With BEEF-vdW, we obtain for Al4 Ga1 P5 [No. 82] (under biaxial strain of +0.8% in the (001) plane) an E<sub>strained</sub> − E<sub>unstrained</sub> of 1.054 meV atom⁻¹ and an average of the two in-plane principal stresses (tension taken as positive) of 1.027 GPa.

Measurements on unstrained S5 V2 (phase not stated) find a density of 3 g/cm³ (288 to 298 K). Calculations on S5 V2 [No. 11] (under biaxial strain of +0.5% in the (001) plane) with r²SCAN+D3(BJ) yield an a of 7.555 Å, a unit cell dimension b of 4.486 Å, a cell length c of 8.347 Å, a ρ of 3.080 g/cm^3, a nearest-neighbor distance averaged over all atoms of 2.151 Å and a shortest center-to-vertex distance in the V coordination polyhedron of 2.025 Å.

With r²SCAN, we obtain for Cu2 Hf1 S2 Te2 Zn1 [No. 42] (4 GPa) a calculated minimum direct band gap of 0.927 eV.

Calculations on Pd1 Se5 [No. 10] with HSE06 yield a V/N of 22 Å3/atom.

Calculations on Au1 H2 K1 [No. 71] with r²SCAN yield an effective mass of electrons of 0.36 m_0.

With r²SCAN+D4, we obtain for B4 Cl3 F1 Se4 [No. 38] an effective mass of electrons of 0.67 m_0.

Calculations on Pb1 S4 Sn2 Zn1 [No. 8] (under biaxial strain of +1.5% in the (100) plane) with GGA-PBEsol (remark: doubtful) yield a static dielectric constant of 34.

With PET-OMat-S+D3(BJ) (machine-learned potential), we obtain for As1 In2 Ni4 Sb1 Ti4 [No. 82] a Hill shear modulus of 70.93 GPa, an E<sub>Hill</sub> of 181.0 GPa, an elastic stiffness c11 of 232.3 GPa, an elastic stiffness c12 of 83.94 GPa, an elastic stiffness c13 of 86.31 GPa and an elastic stiffness c33 of 231.8 GPa.

In the lab, Ge (P43212) shows a volume of 20.45 Å³/atom (diffraction). With Tersoff (force field), we obtain for Ge-III a V/N of 22 Å3/atom.

With r²SCAN, we obtain for Mg3V2O8 [Cmce] (+0.5% biaxial strain in the (100) plane) a frequency of the lowest Γ-point optical mode (negative values denote imaginary frequencies) of 144.5 cm^-1, a direction-averaged optical dielectric constant of 3.552 and a zero-frequency electronic refractive index (directional average) of 1.885.

With SCAN, we obtain for Mg1 Pt2 Sn1 Sr1 [No. 119] a heat of formation of -1.0 eV per atom.

Calculations on Ba2 Cu1 [No. 139] with GGA-PBEsol yield a density of states within about 0.2 eV of the Fermi energy of 0.810 states/eV per atom and a mean Fermi speed of 4.116 10⁵ m/s.

With MACE-MPA-0 (machine-learned potential), we obtain for La1 Mn1 O6 Sb1 [No. 149] (remark: without LO-TO splitting) an ω<sub>max</sub>(Γ) of 663 cm^-1.

With r²SCAN, we obtain for O6 Pb1 Ru1 Sc2 [No. 146] a frequency of the lowest Γ-point optical mode (negative values denote imaginary frequencies) of -581.4 cm^-1.

Calculations on Ag3 Au1 [No. 139] with MACE-MPA-0 (machine-learned potential) yield a V/N of 18 Å3/atom.

Calculations on Cd3 Se2 Te1 [No. 25] with Stillinger-Weber (force field) yield a V/N of 30 Å3/atom.